{"compound": "Pt3SnS6Se2", "space_group": "P3m1", "method": "rVV10", "calculated band gap [eV]": 0.16}
{"compound": "Ba2La2NaAgS6", "space_group": "Amm2", "method": "BLYP", "conduction-band effective mass [m_0]": 0.72}
{"compound": "Mo4W3Al", "space_group": "Pmmm", "method": "MACE-MPA-0 (machine-learned potential)", "K0 [GPa]": 286}
{"compound": "Cu-Ag-Au compound Cu10AgAu", "space_group": "C2/m", "method": "N12", "DOS within ~0.4 eV of EF [states/eV per atom]": 0.288, "excess enthalpy over a mechanical mixture of Cmmm Cu5Au and Cmmm Cu5Ag [meV/atom]": -0.747}
{"compound": "Na2HOBr", "space_group": "P21/m", "method": "HSE06+BSE", "binding energy of the lowest Q = 0 exciton [eV]": 0.647, "lowest dipole-allowed exciton energy [eV]": 4.254, "n(589 nm) with excitonic effects": 1.776}
{"compound": "CsMgZn3P3", "space_group": "Pmm2", "method": "MACE-MPA-0 (machine-learned potential)", "K0 [GPa]": 31}
{"compound": "MgLa2Ga3", "space_group": "P4/mmm", "method": "HSE06", "K0 [GPa]": 54}
{"compound": "BeCd2Zn2Te5 (beryllium cadmium zinc telluride)", "space_group": "R3m", "method": "PBEsol", "remark": "without LO-TO splitting", "highest Γ-point phonon frequency [1/cm]": 468}
{"compound": "MoRu2Ni2", "space_group": "I4mm", "system": "+4.5% shear strain between [001] and [110]", "method": "LDA", "DOS within ~0.2 eV of EF [states/eV per atom]": 1.203}
{"compound": "LaCo2B2 (lanthanum cobalt boride)", "space_group": "I4/mmm", "system": "at p = 12 GPa", "method": "r²SCAN", "intrinsic resistivity at 300 K [uOhm cm]": 17.9, "experimental value": "LaCo2B2 (I4/mmm) at ambient pressure: resistivity = 70 μΩ cm (polycrystal, 300 K, DC four-probe)"}
{"compound": "ZrAu5Sb (zirconium gold antimonide)", "space_group": "P4/mmm", "method": "HSE06", "lowest optical phonon frequency at Γ (imaginary shown as negative) [1/cm]": 52.73}
{"compound": "MgZn4Se5 (magnesium zinc selenide)", "space_group": "I-4m2", "system": "-4.5% biaxial strain parallel to (001), zero out-of-plane strain", "method": "LDA", "calculated min. direct gap [eV]": 1.976}
{"compound": "Zr-Ta-Cu compound Zr2Ta2Cu", "space_group": "I4/mmm", "method": "PET-OMAD-S (machine-learned potential)", "E_f [eV atom⁻¹]": -0.05}
{"compound": "CdI2-type SiS2", "space_group": "P-3m1", "method": "HSE06", "calculated min. direct gap [eV]": 2.896}
{"compound": "ZnMgGeSe3S", "space_group": "P1", "method": "r²SCAN", "E_f [eV atom⁻¹]": -0.81}
{"compound": "TiZrPt2S4Se4", "space_group": "C2/m", "system": "fixed Hf2ZrTiS4Se4 cell", "method": "r2SCAN+D3(BJ)", "average nearest-neighbor distance [Å]": 2.492, "average Pt-site bond length (6 nearest neighbors) [Å]": 2.472}